First-principles data

MVS run on InGa3Al2N6 [P31m], neutral N monovacancy (V_N) (next to 2 Al, 1 Ga and 1 In), 36-atom cell finished: computed largest spacing between adjacent energy levels near the Fermi level = 2.035 eV, computed E_gap (HOMO-LUMO) = 0.439 eV
PBE0 run on CaSO4 [I41/a] finished: computed largest spacing between adjacent energy levels near the Fermi level = 8.959 eV, computed E_gap (HOMO-LUMO) = 8.959 eV
r2SCAN+D3(BJ) run on MgAc2O4 [I4/mmm], N substituting for O (next to 2 Mg), 1 in 20 finished: computed largest spacing between adjacent energy levels near the Fermi level = 1.308 eV, computed E_gap (HOMO-LUMO) = 1.308 eV
r2SCAN+SOC run on ordered Ge0.4Si0.6 [I41], substitutional B on the Si site (B_Si) (next to 1 Ge and 3 Si), 1 in 24 finished: computed largest spacing between adjacent energy levels near the Fermi level = 0.613 eV, computed E_gap (HOMO-LUMO) = 0.000 eV
HSE06 run on ordered In0.5Ga0.5P0.75As0.25 [Amm2], neutral Ga monovacancy (V_Ga) (next to 4 P), 32-atom cell (remark: doubtful: the k-mesh, or the interpolation on it, may be too coarse) finished: computed largest spacing between adjacent energy levels near the Fermi level = 1.284 eV
rVV10 run on BeSiSb2 [I-42d] finished: computed largest spacing between adjacent energy levels near the Fermi level = 0.432 eV, computed E_gap (HOMO-LUMO) = 0.432 eV
PBEsol run on HfGe5N8 [R-3m], neutral H interstitial (H_i), 28-atom cell finished: computed largest spacing between adjacent energy levels near the Fermi level = 0.905 eV, computed E_gap (HOMO-LUMO) = 0.000 eV
PBEsol run on CuGaSiO4 [I212121], neutral F interstitial (F_i), 28-atom cell finished: computed largest spacing between adjacent energy levels near the Fermi level = 0.551 eV, computed E_gap (HOMO-LUMO) = 0.000 eV
HSE06 run on MgHg4Se5 [F222], As substituting for Se (site 1 of 3), 1 in 15 finished: computed largest spacing between adjacent energy levels near the Fermi level = 0.209 eV, computed E_gap (HOMO-LUMO) = 0.000 eV
DD-r2SCANH run on Rb4In2S5 [P-1], substitutional Tl on the In site (Tl_In) (site 2 of 2), 1 in 8 finished: computed largest spacing between adjacent energy levels near the Fermi level = 4.094 eV, computed E_gap (HOMO-LUMO) = 4.094 eV
r2SCAN run on AgBSe2, two-dimensional crystal finished: computed largest spacing between adjacent energy levels near the Fermi level = 1.619 eV, computed E_gap (HOMO-LUMO) = 1.619 eV
PBEsol run on In2STe2 [Fdd2], neutral antisite In on the Te sublattice (In_Te), 30-atom cell finished: computed largest spacing between adjacent energy levels near the Fermi level = 0.273 eV, computed E_gap (HOMO-LUMO) = 0.000 eV
rVV10 run on BeHg3Te4 [Amm2], Ag substituting for Hg (site 2 of 2), 1 in 12 (remark: doubtful: the k-points may have missed a band edge, or a crossing of bands) finished: computed largest spacing between adjacent energy levels near the Fermi level = 0.222 eV
evGW0@r2SCAN run on wolframite-type ScNbO4 [P2/c], substitutional In on the Nb site (In_Nb), 1 in 4 finished: computed largest spacing between adjacent energy levels near the Fermi level = 3.510 eV, computed E_gap (HOMO-LUMO) = 1.183 eV; vs expt.: undoped ScNbO4 (monoclinic wolframite-type, P2/c): band gap = 4.8 eV (powder, UV-vis diffuse reflectance)
PBE0 run on CaMgGa2 [Fm-3m], Zn substituting for Mg, 1 in 8 finished: computed largest spacing between adjacent energy levels near the Fermi level = 0.464 eV, computed E_gap (HOMO-LUMO) = 0.464 eV
HSE06 run on Tl3In2I5 [C2/m], neutral I self-interstitial (I_i), 30-atom cell finished: computed largest spacing between adjacent energy levels near the Fermi level = 2.286 eV, computed E_gap (HOMO-LUMO) = 0.000 eV
TM run on stannite-type Cu2HgSiTe4 finished: computed largest spacing between adjacent energy levels near the Fermi level = 0.204 eV, computed E_gap (HOMO-LUMO) = 0.204 eV
HSE06 run on Ga2Se2Te [I41md], Br substituting for Se, 1 in 16 finished: computed largest spacing between adjacent energy levels near the Fermi level = 2.470 eV, computed E_gap (HOMO-LUMO) = 0.000 eV
HSE06 run on Tl3Cu3Ta2S8 [P1], substitutional Cd on the Cu site (Cd_Cu) (site 2 of 2), 1 in 6 finished: computed largest spacing between adjacent energy levels near the Fermi level = 1.496 eV, computed E_gap (HOMO-LUMO) = 0.664 eV, total spin magnetic moment of the cell = 1 Bohr magnetons, maximum local spin moment = 0.123 Bohr magnetons
DD-RSH-CAM run on Y3Sc5N8 [C2/m] finished: computed largest spacing between adjacent energy levels near the Fermi level = 1.064 eV, computed E_gap (HOMO-LUMO) = 1.064 eV
MS-PBEl run on In4Al3P2As5 [Cm], substitutional Ge on the P site (Ge_P) (next to 4 In), 1 in 6 finished: computed largest spacing between adjacent energy levels near the Fermi level = 0.621 eV, computed E_gap (HOMO-LUMO) = 0.000 eV
r2SCAN+D3(BJ) run on Ca3V2O8 [C2/m], Nb substituting for V, 1 in 8 finished: computed largest spacing between adjacent energy levels near the Fermi level = 3.910 eV, computed E_gap (HOMO-LUMO) = 3.910 eV; vs expt.: undoped Ca3V2O8 (R3c): band gap = 3.55 eV (powder, UV-vis diffuse reflectance)
HSE06 run on In5Al2P7 [P1] finished: computed largest spacing between adjacent energy levels near the Fermi level = 2.058 eV, computed E_gap (HOMO-LUMO) = 2.058 eV
PBEsol run on BiAlF6 [R-3], neutral Al vacancy, 32-atom cell finished: computed largest spacing between adjacent energy levels near the Fermi level = 4.231 eV, computed E_gap (HOMO-LUMO) = 0.195 eV